formula & space group & case & functional & result & experimental value \\
\hline
quartz-type boron phosphate & P3_121, #152 & compare: structure & LDA & V_0 (LDA) 9.32 Å³/atom; formation energy in the local density approximation -2.634 eV per atom & volume 9.48 Å³/atom (diffraction) \\
SrMgSi & P-62m, #189 & - & LAK & net magnetic moment μ 0.00 μB/atom & - \\